Calculated properties

r2SCAN+rVV10 predicts that B4Se3S3I2 (#176) (spin polarisation off) has a volume of 26.4 Å³ per atom.
r2SCAN+rVV10 gives Na2SrC (#225) a volume of 18.6 Å³ per atom.
r2SCAN predicts that ThOF2 (P-3c1) has a volume of 13.0 Å³ per atom.
r2SCAN+rVV10 gives NaAcTe2 (#225) a volume of 31.9 Å³ per atom.
r2SCAN predicts that YRhGe (#62) has a volume of 18.7 Å³ per atom.
r2SCAN gives Sr5PtCdTl (Fmmm) a volume of 35.8 Å³ per atom.
PBE predicts that LuMnAl (#91) has a volume of 17.8 Å³ per atom.
r2SCAN+U predicts that Ni2Co2O5 (#12) has a volume of 9.9 Å³ per atom.
r2SCAN predicts that CsCu2AsO4 (#141) (spin polarisation off) has a volume of 22.1 Å³ per atom.
r2SCAN gives Sm7Hg6Si2 (#10) a volume of 25.6 Å³ per atom.
r2SCAN+rVV10 gives SiC2F5 (#1) a volume of 13.1 Å³ per atom.
PBE gives ScTiAl4Si2 (P-4m2) (no spin) a volume of 15.7 Å³ per atom.
r2SCAN gives RbFe4Ni3As2 (#166) a volume of 16.1 Å³ per atom.
PBE gives BaEr2NiO5 (#71) a volume of 13.6 Å³ per atom. When BaEr2NiO5 (Immm) is measured, the volume is 13.45 Å³/atom (diffraction).
r2SCAN+rVV10 gives CsAuO (Cmcm) a volume of 29.1 Å³ per atom. Measurements on CsAuO (I4/mmm) find a volume of 26.54 Å³/atom (diffraction).
HSEsol predicts that KAg4I5 (P3m1) has a volume of 36.0 Å³ per atom.